V2Pd3 (I4/mmm), +1.5% uniaxial strain along [110]; MEAM (force field); average volume per atom: 14.5 A^3/atom
Co2Cu4Pt (P1); EAM (force field); average volume per atom: 11.6 A^3/atom
ScIr2Al (Fm-3m); MS2; average volume per atom: 14.8 A^3/atom
GeIn2SnTe4 (P2/m); r²SCAN; average volume per atom: 29.8 A^3/atom
Cd2Zn3S2Te3 (R3m), +1% biaxial strain in the (0001) plane; r²SCAN; average volume per atom: 27.6 A^3/atom
IrLiMnO6 (P312); PET-OMat-S (machine-learned potential); average volume per atom: 11.2 A^3/atom
ZrVN2 (P3m1), +2% biaxial strain in the (0001) plane; r²SCAN; average volume per atom: 10.6 A^3/atom
Hf6RuSeTe (P-6); r²SCAN-L; average volume per atom: 20.1 A^3/atom
CsF6Os (R-3m), uniaxially strained by +1% along [1-100]; AM05; average volume per atom: 18.9 A^3/atom
WTiMo2S8 (Imm2), +2.4% uniaxial strain along [001]; rev-vdW-DF2; average volume per atom: 18.3 A^3/atom
Pb7Se8Sn (Fm-3m); GFN1-xTB (tight binding); average volume per atom: 25.4 A^3/atom
C4SiTa2Zr4 (C2/m), under 8 GPa; SevenNet-l3i5 (machine-learned potential); average volume per atom: 14.1 A^3/atom
AlF6La (Fm-3m), uniaxially strained by +1% along [110]; GGA-PBEsol; average volume per atom: 17.7 A^3/atom
Na2ZnSnSe4 (I-42m), at 2 GPa; GGA-PBEsol; average volume per atom: 22.1 A^3/atom
HfInN4Ti2 (P2/m); GGA-PBEsol; average volume per atom: 10.7 A^3/atom
CsCl-type CaHg; GGA-PBEsol; average volume per atom: 25.8 A^3/atom
TaNbN2 (Imm2); PET-MAD-S 1.6 (machine-learned potential); average volume per atom: 10.8 A^3/atom
MnWZr10 (P-1); GGA-PBEsol; average volume per atom: 20.5 A^3/atom
CaF6Ti (Fm-3m); PET-MAD-S 1.6 (machine-learned potential); average volume per atom: 17.5 A^3/atom; vs measured: CaF6Ti (R-3m): volume = 16.99 Å³/atom (diffraction)
GeSnTe2 (P4/mmm); SevenNet-l3i5 (machine-learned potential); average volume per atom: 30.2 A^3/atom
AsCl3 (R-3), under 6 GPa; rev-vdW-DF2; average volume per atom: 21.3 A^3/atom
hexagonal Si2W (P6222), uniaxially strained by +2% along [0001]; LDA; average volume per atom: 13.2 A^3/atom; vs measured: unstrained Si2W (I4/mmm): volume = 13.48 Å³/atom (diffraction)
Ag2F6Tc (P-3m1); r²SCAN; average volume per atom: 12.8 A^3/atom
Al7As3Sb4 (R3); PET-MAD-S 1.6 (machine-learned potential); average volume per atom: 26.5 A^3/atom
MnVSe3 (P21/m), +1.5% biaxial strain in the (001) plane; rVV10; average volume per atom: 20.6 A^3/atom
AgS (C2/c); BEEF-vdW; average volume per atom: 21.4 A^3/atom
IrLi2Mg (I4/mmm); HSE; average volume per atom: 14.5 A^3/atom
BaSSe2 (P-421m); r²SCAN; average volume per atom: 28.1 A^3/atom
HfTaZr (P3m1); r²SCAN (remark: doubtful); average volume per atom: 21.0 A^3/atom
AgAl5Ni2 (P2); SevenNet-l3i5 (machine-learned potential); average volume per atom: 14.2 A^3/atom
CdN2Zr (I41/amd); mBEEF; average volume per atom: 13.0 A^3/atom
Se2TeZn3 (I-4m2); PET-MAD-S 1.6 (machine-learned potential); average volume per atom: 24.6 A^3/atom